Task: estimate the PBEsol result for C4H7BrINSe2 (space group Cc).
Answer: formation energy per atom -0.12 eV/atom

Q: What does rVV10 give for C5H3Cl2HgI2As (space group C2/c)?
A: The formation energy per atom is -0.12 eV/atom.

Q: What does WC give for LaCuGe (space group P-6m2) (-0.75% biaxial strain in the (0001) plane)?
A: The atomic volume is 21.1 A^3/atom.

Task: estimate the r²SCAN result for TaIr2Co (space group Amm2).
Answer: Debye temperature ΘD from the average sound velocity 419.5 K

When Sr2Pd2Al (Fdd2) is measured, the volume is 24.52 Å³/atom (293 K, diffraction).
Q: What does PET-OMat-S (machine-learned potential) give for Sr2Pd2Al (space group Fdd2)?
A: The atomic volume is 25.1 A^3/atom.

Q: What does TM give for Sb5BP6 (space group C2/m) (on the lattice of In5BP6)?
A: The calculated band gap Eg is 0.00 eV.

When unstrained Ag3CuS2 (I41/amd) is measured, the volume is 18.41 Å³/atom (diffraction).
Q: What does r²SCAN give for Ag3CuS2 (space group I4_1/a) (-0.8% biaxial strain in the (001) plane)?
A: The atomic volume is 19.1 A^3/atom.

Task: estimate the LDA result for LuCo (space group Pm-3m) (remark: doubtful: it includes the strain energy of another functional's geometry).
Answer: relative energy vs. the Cmcm polymorph 54.65 meV per atom